DFT results

r2SCAN+D3(BJ) run on C₂₀H₂₀AsF₆O₄S₁₂ [P1̄], at 2 GPa finished: V/N = 10.6 Å³ per atom [measured: C20H20AsF6O4S12 (P-1) at ambient pressure: volume 12.47 Å³/atom (293 K, diffraction)]
r2SCAN meta-GGA run on mercury(II) telluride [P6₃/mmc] (remark: doubtful: it relaxed to a cell whose proportions differ from the given one's by over 8%) finished: reflectance at 589 nm = 28.72 %, refractive index at 589 nm = 2.951, optical constant k at λ = 589 nm = 0.974, refractive index at 193 nm = 1.114, optical constant k at λ = 193 nm = 1.621 [measured: HgTe (F-43m): refractive index 3.753 (at 589 nm)]
GGA-PBEsol run on Ta₅Mn₄Ni [P4/mmm], at 8 GPa finished: density of states within about 0.2 eV of the Fermi energy = 0.560 states/eV per atom
GGA-PBEsol run on IrCo₅ [P6̄2m] finished: calculated E_gap = 0.00 eV
MACE-MPA-0 (machine-learned potential) run on MgRuIrSn [F4̄3m] finished: formation energy from the elements = -0.29 eV atom⁻¹
HSE06 hybrid DFT run on caesium hexafluoroosmate(V) [R3̄m], -0.5% uniaxial strain along [1-100] finished: highest spin moment of any atom = 2.353 Bohr magnetons, strain energy per atom = 0.076 meV per atom, σ_uniaxial (tensile > 0) = -0.100 GPa
TASK run on Ho₂CN₂O₂ [P3̄m1], at 10 GPa finished: net magnetization = 1.14 Bohr magnetons per atom
WC run on V2Pt3Zn [P4/mmm], -1.6% biaxial strain in the (110) plane finished: density of states within about 0.2 eV of the Fermi energy = 0.616 states/eV per atom
MACE-MPA-0 (machine-learned potential) run on CuAl₃P₂S₂ [P4̄m2] finished: V/N = 19.9 Å³ per atom
GGA-PBEsol run on Cd₂ZnC₁₀N₄O₈H₁₄Cl₄ [P1̄] finished: lowest zone-center optical phonon frequency (negative if imaginary) = 44.62 cm-1
HSE06+D3 run on Hf₃Br₂Cl₄ [P3m1], -2.25% biaxial strain in the (0001) plane finished: calculated minimum direct band gap = 2.064 eV, directionally averaged hole effective mass (harmonic mean) = 0.516 m0, mean in-plane stress (negative in compression) = -4.410 GPa
PBEsol+DMFT run on Nb₄LiAlC₂ [P6̄m2], on the lattice of Nb4ZnAlC2 finished: largest persistent d-electron local moment in the paramagnet = 0.139 Bohr magnetons, instantaneous d-shell moment (maximum over sites) = 1.710 Bohr magnetons, quasiparticle mass enhancement factor m*/mb = 1.095